Computed values

[RPBE] Nb (space group Im-3m): calculated E_gap = 0.0 eV; vs lab value: band gap 0 eV (a metal, no gap)
[GGA-PBEsol] InAuPdCu (space group P3m1): density of states within about 0.2 eV of the Fermi energy = 0.328 states/eV per atom, ⟨vF⟩ = 8.144 10⁵ m/s, directionally averaged bare plasma frequency = 6.341 eV, intraband plasma energy for polarisation parallel to the basal plane = 6.529 eV, Drude plasma frequency for light polarized along c = 5.946 eV, direction-averaged ρλ = 11.26 10⁻¹⁶ Ω m²
[GGA-PBEsol] rock-salt NaBr (space group Fm-3m): Hill-averaged Poisson ratio = 0.262, polycrystalline longitudinal elastic wave velocity vl = 3.392 km s⁻¹, transverse sound velocity vt of the polycrystalline aggregate = 1.926 km s⁻¹, θD from the mean sound velocity = 214.8 K; vs lab value: Poisson's ratio 0.264 (isotropic average of measured elastic constants), longitudinal speed of sound 3.33 km/s (NaCl structure, polycrystal, derived from elastic constants and density, VRH average), transverse speed of sound 1.928 km/s (rock salt, 298 K, Hill average of single-crystal elastic constants, ultrasonic pulse), Debye temperature 225 K (measured at about half the Debye temperature)
[GGA-PBE] In2GaN3 (space group I4/mmm), keeping the Sc2GaN3 lattice: calculated E_gap = 0.6 eV